[r²SCAN] (10-13)-oriented SrLa2Cu6 surface (P6/mmm): E_surf = 0.89 J m⁻²
[r²SCAN] PbCdF4 (P4/mmm): volume per atom = 15.0 A^3/atom
[r²SCAN] potassium bismuthate (R-3): density ρ = 5.75 g/cc, energy above the convex hull of competing phases = -56 meV/atom, atomisation energy per atom = 3.62 eV atom⁻¹
[G0W0 from r2SCAN] defect chalcopyrite cadmium thioaluminate (I-4): minimum direct G0W0 band gap (r2SCAN starting point) = 4.73 eV, difference between the direct and fundamental band gaps (G0W0 from r2SCAN) = 0.05 eV; vs measured: band gap 3.82 eV (single crystal, 295 K, transmittance and reflectance)
[r2SCAN+rVV10] Be2Al3As3I4 (P-421m): density ρ = 4.23 g/cc, energy above the convex hull of competing phases = 24 meV/atom, atomisation energy per atom = 3.44 eV atom⁻¹
[HSE] KCaBr3 (Cmcm): calculated E_g^dir = 5.71 eV
[r2SCAN+rVV10] Pt2Ag7 (P-3m1): net magnetization = 0.00 μ_B/atom
[r²SCAN] Si3BC3P (P3m1): bulk modulus = 208 GPa
[r2SCAN+rVV10] (121)-oriented Cs3LuAs2 surface (Immm): E_surf = 0.15 J m⁻²
[r²SCAN] Sr2AuO2I (R-3m): net magnetization = 0.00 μ_B/atom
[r2SCAN+rVV10] (0001)-oriented RbTa2AsS2 surface (P63/mmc), another cut: E_surf = 1.29 J m⁻²
[HSE] chalcopyrite copper aluminum diselenide: volume per atom = 21.9 A^3/atom; vs measured: volume 21.54 Å³/atom (diffraction)
[r²SCAN] BaPaRhIr (P21/m): formation energy per atom = -0.70 eV atom⁻¹
[r2SCAN+rVV10] LaNi2Sn2 (P4/nmm): density ρ = 8.18 g/cc, energy above the convex hull of competing phases = -11 meV/atom, atomisation energy per atom = 4.80 eV atom⁻¹, electronic DOS g(E_F) = 0.62 per eV per atom
[a learned potential, on slabs that it relaxed and DFT didn't] RbNdO2 (R-3m): Wulff-averaged surface energy from slabs optimized by a machine learning interatomic potential without DFT relaxation = 0.60 J m⁻², area fraction of the dominant facet family in the Wulff shape (MLIP-relaxed slabs, no DFT relaxation) = 84 %, Wulff shape flatness (MLIP-relaxed slabs, no DFT relaxation) = 1.13, elongation of the Wulff polyhedron based on surface slabs relaxed by a machine-learned force field instead of DFT = 1, Wulff particle sphericity Ψ (surface slabs relaxed by a machine-learning force field, not DFT) = 0.84
[VASP (PBE, half hole)] H3C–Si–Si–F dimer with O inserted into the dimer bond (+2% applied strain): ΔBE(Si 2p, right atom) = 1.88 eV
[r²SCAN] Ti4MoSiSb2 (I4/mcm): formation energy per atom = -0.58 eV atom⁻¹
[r²SCAN] VNi2Pt7 (Pm) (remark: the magnetic order is undecided): largest site-resolved magnetic moment = 1.46 μ_B, net magnetization = 0.00 T, absolute spin polarisation at the Fermi level = 0.0 %, energy advantage of parallel spin alignment over the best alternative arrangement = -15.1 meV per magnetic atom
[r2SCAN+rVV10] LiOH (P4/nmm): density ρ = 1.56 g/cc, energy above the convex hull of competing phases = 7 meV/atom, atomisation energy per atom = 3.93 eV atom⁻¹; vs measured: density 1.46 g/cm³ (293 K), cohesive energy 1111.1 kJ/mol (standard enthalpy of atomisation at 298 K)
[r2SCAN+rVV10] TlCu2ICl2 (P21/m): net magnetization = 0.00 μ_B/atom
[our DFT code (r2SCAN)] c-GaN:Mg ([Mg] = 10^19 cm⁻³, growth temperature 750 °C, anion share 0.7): E_F(300 K) = 0.0862 eV, acceptor transition level relative to the VBM = 0.127 eV
[r2SCAN+rVV10] (11-23)-oriented polonium surface (Pm-3m): workfunction = 4.46 eV
[LDA against the same mixture] Sr3MgV2O9 (P-3m1), compare: mixture: energy above the competing phase assemblage in the local-density approximation = 43 meV/atom
[VASP (PBE, initial state)] Cl-Si(O)(O)-Si-OH dimer (applied strain: +0.5%): ΔBE(Si 2p, right atom) = 0.46 eV